Computed values

BaCuScTe<sub>3</sub> in Cmcm by DFT (r2SCAN) -> magnetic moment per atom 0.0 μ_B/atom
Li<sub>2</sub>Zn<sub>2</sub>TeO<sub>6</sub> in C2/m, (110) surface plane by DFT (r2SCAN) (remark: on (110), nearest to O and Zn) -> kinetic barrier to dissociative adsorption of H<sub>2</sub> gas with the r2SCAN meta-GGA 0.54 eV, r²SCAN barrier height ΔE‡ for dissociating adsorbed H<sub>2</sub> 0.64 eV, energy of the H<sub>2</sub> dissociation transition state with the r2SCAN functional 0.54 eV, r2SCAN final-state (FS) energy of H<sub>2</sub> split into neighbouring adsorbates -0.22 eV
Ni<sub>2</sub>Pd in I4/mmm by DFT (r2SCAN) -> modulus of rigidity (G) 81 GPa, modulus of elasticity in tension 214 GPa
Ti<sub>2</sub>ZnN in Cmcm, neutral nitrogen monovacancy, under nitrogen-rich conditions by DFT (r2SCAN) -> E<sub>form</sub> 4.5 eV
Ta<sub>8</sub>B<sub>11</sub> in Imm2 by DFT (r2SCAN) -> ΔH<sub>f</sub> -0.8 eV atom⁻¹
TaV<sub>2</sub>C in Cmcm, (010) surface plane by RPA, on RPBE's structures -> RPA adsorption energy of CO -2.89 eV
Lu<sub>2</sub>O<sub>2</sub>S in P-3m1 by hybrid DFT (HSE06) -> calculated electronic band gap 4.1 eV; vs experimental value: band gap 4.48 eV (powder, diffuse reflectance)
Gd12Ta3AsO28 in C2/m by DFT (r2SCAN) (remark: the magnetic order is undecided) -> magnetic moment per atom 0.6 μ_B/atom
NiGe in Pm-3m by DFT (r2SCAN) -> calculated electronic band gap 0.0 eV
Hf<sub>2</sub>Nb<sub>2</sub>Rh in I4/mmm by DFT (r2SCAN) -> magnetic moment per atom 0.0 μ_B/atom
V<sub>16</sub>TeSe<sub>15</sub> in Fmm2 by DFT (r2SCAN) -> modulus of rigidity (G) 51 GPa, modulus of elasticity in tension 127 GPa
BaTe<sub>2</sub>O<sub>6</sub> in Cmcm by DFT (r2SCAN) -> ΔH<sub>f</sub> -1.7 eV atom⁻¹
Ca4ZnO5 in I4 by DD-r²SCANH with spin-orbit coupling -> calculated electronic band gap 6.2 eV
Y<sub>3</sub>RuO<sub>7</sub> in C222<sub>1</sub>, (110) surface plane by DFT (r2SCAN) (remark: may be polar) -> surface energy 1.2 J m-2
Y4Ge2N in I4/mmm, neutral N vacancy by DFT (r2SCAN) -> net moment change per monovacancy (ΔM<sub>vac</sub>) 0.00 μ_B
Sc<sub>2</sub>Pt<sub>3</sub>Si<sub>5</sub> in Ibam by DFT (r2SCAN) -> incompressibility 159 GPa
Au₄CePd₇ (120) surface in P1̄ by DFT (r2SCAN) -> surface energy 1.2 J m-2
BeGa<sub>2</sub>SiN<sub>4</sub> in I-4 by DFT (r2SCAN) -> magnetic moment per atom 0.0 μ_B/atom
MgAl<sub>2</sub>GeN<sub>4</sub> in I-42m by hybrid DFT (HSE06) -> calculated electronic band gap 4.7 eV
Nb<sub>8</sub>FeRh<sub>23</sub> in P4/mmm by DFT (r2SCAN) -> incompressibility 267 GPa
Cs<sub>12</sub>FeIr<sub>3</sub>F<sub>28</sub> in Immm, (021) surface plane by DFT (r2SCAN) -> surface energy 0.2 J m-2
Li24FeNb7O32 in R3m by DFT (r2SCAN) -> incompressibility 102 GPa
Cu<sub>2</sub>HfSe<sub>3</sub> in C2/m, (20-1) surface plane by r²SCAN+rVV10 -> ionization energy 5.1 eV
Mg<sub>3</sub>ZnSe<sub>4</sub> in P-43m by DFT (r2SCAN) -> density 3.72 g/cm3, energy relative to competing phases 15 meV per atom, E<sub>coh</sub> per atom 3.39 eV atom⁻¹
BaLa2ZnS5 in I4/mcm by r²SCAN+rVV10 -> atomic volume 24 Å³ per atom; vs experimental value: volume 24.20 Å³/atom (diffraction)
VCoP in Pnma, (210) surface by RPBE -> adsorption energy of atomic nitrogen at the GGA-RPBE level -0.12 eV
Sc<sub>5</sub>Hf<sub>5</sub>Si<sub>6</sub> in Amm2 by r²SCAN+rVV10 -> calculated electronic band gap 0.0 eV
PrAsTe in Pnma by DFT (r2SCAN) -> modulus of rigidity (G) 40 GPa, modulus of elasticity in tension 100 GPa
hcp Hf in P6<sub>3</sub>/mmc, (20-23) surface plane by DFT (r2SCAN) -> WF 3.7 eV; vs experimental value: Hf (P63/mmc): work function 3.9 eV (commercially pure, 0.2-3% Zr)
Ag<sub>2</sub>Ga<sub>2</sub>SeS<sub>3</sub> in C2, gallium-site chromium by the study of a defect (r²SCAN, along one configuration coordinate) -> FWHM of the defect emission band at 300 K 0.32 eV, Huang-Rhys factor of the defect 10.6
SrGaIrO<sub>6</sub> in P312 by DFT (r2SCAN) -> mass loss as O<sub>2</sub> in the first decomposition step 3.1 %
YSiSe<sub>3</sub> in P2<sub>1</sub>/c, (100) surface plane by r²SCAN+rVV10 -> surface energy 0.5 J m-2